compound & symmetry & system & experiment & theory & result \\
\hline
Sc$_{4}$N$_{2}$Te$_{3}$ & Pnma, no. 62 & -3% uniaxial strain along [100] & - & DFT (r2SCAN) & volume per atom 22.4 Å³ per atom \\
C$_{5}$H$_{9}$NO$_{6}$S & P-1, no. 2 & +1.5% uniaxial strain along [001] & - & rVV10 & strain energy 0.188 meV atom⁻¹; uniaxial stress (tension positive) 0.395 GPa \\
Cs$_{2}$LiCrBr$_{6}$ & P-3m1, no. 164 & spins up-up-down & - & hybrid DFT (HSE06) & magnetic moment per atom 0.10 μ_B/atom \\
InGa$_{4}$Al$_{2}$Sb$_{7}$ & R3m, no. 160 & - & - & DFT (r2SCAN) & ΔH$_{f}$ -0.22 eV per atom \\
In$_{2}$MnSn$_{2}$S$_{6}$ & C2/m, no. 12 & - & - & MACE-MPA-0 (machine-learned potential) & lowest optical-branch frequency at the BZ center (negative for an imaginary mode) -60.54 cm-1 \\
β-mercury(II) sulfide & F-43m, no. 216 & +3.6% uniaxial strain along [110], other dimensions held & HgS (F-43m): optical gap 0.54 eV (film, absorption edge from transmission and reflection) & AM05 & computed electronic band gap 0.00 eV \\
Hf$_{2}$Cu$_{2}$GaSiAs$_{2}$ & P-4m2, no. 115 & - & - & DFT (PBEsol) & computed electronic band gap 0.00 eV \\
Rh$_{2}$CoBi & I4/mmm, no. 139 & spins parallel & - & DFT (LDA) & volume per atom 14.7 Å³ per atom \\